Calculated properties

Ge2InSbTe5 [P3m1, trigonal] | rVV10 | atomic volume 31.5 A^3/atom
CuAu-ordered Al0.5Ga0.5As, -3% biaxial strain in the (110) plane | GFN1-xTB (tight binding) | atomic volume 22.1 A^3/atom
HfZn2GeO6 [R3, rhombohedral] | SevenNet-l3i5 (machine-learned potential) | atomic volume 10.9 A^3/atom
Be5ZnO6 [Cm] | MACE-MPA-0 (machine-learned potential) | atomic volume 7.9 A^3/atom
YPtBi [F-43m] | DFT (r2SCAN) | atomic volume 25.1 A^3/atom
2H AlCu3 martensite, -0.5% biaxial strain in the (010) plane | PET-OMat-S (machine-learned potential) | atomic volume 12.3 A^3/atom
TlI-type SnS, -0.5% biaxial strain in the (100) plane | DFT (PBEsol) | atomic volume 22.8 A^3/atom [experiment: unstrained SnS (Pnma): volume 24.31 Å³/atom (diffraction)]
cubic GeTe [Fm-3m] | revTPSS | atomic volume 25.0 A^3/atom [experiment: volume 27.16 Å³/atom (diffraction)]